Simulation summary

1. Nb3Rh [Pm-3n, #223], -1% uniaxial strain along [110]: PET-OMat-S (machine-learned potential) volume 17.2 Å³/atom [experiment: unstrained Nb3Rh (Pm-3n): volume 16.73 Å³/atom (diffraction)]
2. CoAl (cobalt monoaluminide) [P213, #198]: LDA volume 11.4 Å³/atom
3. TiMnNiAl [F-43m, #216]: r²SCAN volume 12.4 Å³/atom
4. SnO2 (stannic oxide) [Pbca, #61]: PET-OMat-S (machine-learned potential) volume 13.2 Å³/atom [experiment: SnO2 (P42/mnm): volume 11.92 Å³/atom (diffraction)]
5. H3SBr [R3m, #160]: r2SCAN+D3(BJ) (remark: doubtful: it relaxed to a cell whose proportions differ from the given one's by over 8%) volume 15.0 Å³/atom
6. Sc2GaN3 [P-3m1], -0.5% biaxial strain in the (0001) plane: r²SCAN volume 10.7 Å³/atom
7. MgCd2Zn3Se6 [P3m1, #156]: PET-MAD-S 1.6 (machine-learned potential) volume 25.3 Å³/atom
8. Al4PAsSb2 [Amm2]: PBEsol volume 25.2 Å³/atom
9. CoAuSn4 [P4/mmm]: HSE06 volume 22.0 Å³/atom
10. cubic boron monophosphide, -3% biaxial strain in the (110) plane: BLYP volume 11.6 Å³/atom [experiment: unstrained BP (F-43m): volume 11.77 Å³/atom (diffraction)]
11. delafossite YCuO2 [R-3m], -2% biaxial strain in the (11-20) plane: WC volume 14.8 Å³/atom
12. InN (indium(III) nitride) [P-6m2, #187]: OFR2 volume 13.1 Å³/atom [experiment: InN (P63mc): volume 15.39 Å³/atom (diffraction)]